According to r²SCAN, HfSi5C3Ge3 (P3m1) has a ρ of 5.223 g/cc, a mean NN distance of 2.092 Å, an a of 3.074 Å, a unit cell dimension c of 22.25 Å and a mean Hf-site bond distance (CN = 10) of 2.964 Å. According to r²SCAN, Pt7Co (Fm-3m) has a ρ of 19.76 g/cc, a mean NN distance of 2.766 Å, an a of 7.823 Å and a mean Pt-site bond distance (CN = 12) of 2.766 Å. At the r²SCAN level, Hf4Si2AsS (P-6m2) shows a ρ of 9.622 g/cc, a mean NN distance of 2.633 Å, an a of 3.723 Å, a unit cell dimension c of 12.61 Å and a mean Si-site bond distance (CN = 6) of 2.602 Å. According to r²SCAN, Zn2RhV5 (P-4m2) has a ρ of 7.649 g/cc, a mean NN distance of 2.422 Å, an a of 4.696 Å, a unit cell dimension c of 4.808 Å and a mean Zn-site bond distance (CN = 12) of 2.646 Å. At the GGA-PBEsol level, Sn2AuNi (P21/m) shows a ρ of 10.96 g/cc, a mean NN distance of 2.648 Å, an a of 5.889 Å, a cell length b of 3.572 Å, a unit cell dimension c of 7.401 Å and a cell angle beta (conventional cell) of 106.3 deg. At the r²SCAN level, Al4MgLi3 (P-4m2) shows a ρ of 1.896 g/cc, a mean NN distance of 2.784 Å, an a of 4.323 Å, a unit cell dimension c of 7.170 Å and a mean Al-site bond distance (CN = 10) of 2.858 Å. According to HSE06+D3, SiSeS (Pccm) has a ρ of 2.750 g/cc, a mean NN distance of 2.200 Å, an a of 5.702 Å, a cell length b of 10.39 Å and a unit cell dimension c of 5.672 Å. Experiment gives SiSeS (phase not stated) a density of 2.63 g/cm³ (orthorhombic, shock-synthesised). According to r²SCAN, Ti5W4Al (P4/mmm) has a ρ of 10.42 g/cc, a mean NN distance of 2.721 Å, an a of 3.202 Å, a unit cell dimension c of 15.57 Å and an average Ti-site bond length (first coordination sphere) of 2.907 Å. According to HSE, Ga2Sb2Te5Se (P1) has a ρ of 5.314 g/cc, a mean NN distance of 2.603 Å, an a of 7.119 Å, a cell length b of 7.256 Å, a unit cell dimension c of 8.118 Å and a mean Sb-site bond distance (CN = 4) of 2.914 Å. At the HSE level, palmierite-type barium orthovanadate shows a ρ of 5.151 g/cc, a mean NN distance of 1.920 Å, an a of 5.809 Å, a unit cell dimension c of 21.24 Å and a mean V-site bond distance (CN = 4) of 1.703 Å. Measurements on it find a density of 5.14 g/cm³ and a = 5.785, c = 21.317 Å (powder X-ray diffraction). At the GGA-PBEsol level, ZnAu6V (P4/mmm) shows a ρ of 16.20 g/cc, a mean NN distance of 2.858 Å, an a of 4.073 Å, a unit cell dimension c of 8.024 Å and a mean Zn-site bond distance (CN = 12) of 2.865 Å. According to r²SCAN, Cu4IrTi (F-43m) has a ρ of 11.00 g/cc, a mean NN distance of 2.497 Å, an a of 6.684 Å and a mean Ti-site bond distance (CN = 16) of 2.802 Å. According to r²SCAN, ZnMg2PbSe4 (Pm) has a ρ of 4.733 g/cc, a mean NN distance of 2.551 Å, an a of 6.961 Å, a cell length b of 4.185 Å, a unit cell dimension c of 7.688 Å and a cell angle beta (conventional cell) of 93.58 deg. According to GGA-PBEsol, InAu2Pu2 (P4/mbm) (remark: not the ground state) has a ρ of 14.08 g/cc, a mean NN distance of 2.907 Å, an a of 7.724 Å, a unit cell dimension c of 3.941 Å and a mean Au-site bond distance (CN = 9) of 3.002 Å. At the GGA-PBEsol level, V3NbO8 (P2/m) shows a ρ of 5.035 g/cc, a mean NN distance of 1.910 Å, an a of 4.604 Å, a cell length b of 2.911 Å, a unit cell dimension c of 9.197 Å and a cell angle beta (conventional cell) of 90.61 deg. At the GGA-PBEsol level, Zn6Sc2Ca (P6/mmm) shows a ρ of 5.447 g/cc, a mean NN distance of 2.626 Å, an a of 7.571 Å, a unit cell dimension c of 3.207 Å and a mean Sc-site bond distance (CN = 12) of 2.973 Å.